Calculated properties

MACE-MPA-0 (machine-learned potential) gives neutral Sn_Hf in ordered HfSnS₃.₅Se₀.₅ (Cm, no. 8) (24-atom cell, from the pure elements) an E_f of 3.37 eV.
DFT-PBE gives a neutral Li interstitial in Ta2AsP (Imm2) (36-atom cell) a largest displacement of a host atom of 0.160 Å.
DFT-PBEsol predicts that ordered Sn₀.₂Ge₀.₄Si₀.₄ (Cm, no. 8) has a cell volume per atom of 23.5 Å^3/atom.
PET-OMat-S (machine-learned potential) gives Ta_V in VFeCoGe (F4̄3m, no. 216) (1 in 8) a substitutional energy of 0.18 eV.
MACE-MPA-0+D3(BJ) (machine-learned potential) gives MnZnPCl (R3m, no. 160) (remark: not the ground state) a lowest ω_opt(Γ) (< 0 if imaginary) of 68.67 cm⁻¹.
DFT-PBEsol predicts that Hf₂Pd (I4/mmm, no. 139) has a density of states within about 0.2 eV of the Fermi energy of 0.594 states/eV per atom and an average band velocity magnitude at EF of 4.840 10⁵ m/s.
DFT (LDA) gives the (010) surface of SiO2 (Cc) (4.3 Å film) a mean distance to the closest neighbouring atom of 1.627 Å, a film thickness t from the outermost nuclear positions of 2.224 Å and a minimum nearest-neighbour distance of 1.608 Å.
DFT-PBE predicts that P_S in ordered PbS₀.₅Se₀.₅ (P4/nmm, no. 129) (12.5% P) has a calculated largest gap near EF of 0.330 eV and a calculated E_gap (HOMO-LUMO) of 0.000 eV. As measured, undoped PbS0.5Se0.5 (alloy, Fm-3m) has a band gap of 0.33 eV (300 K).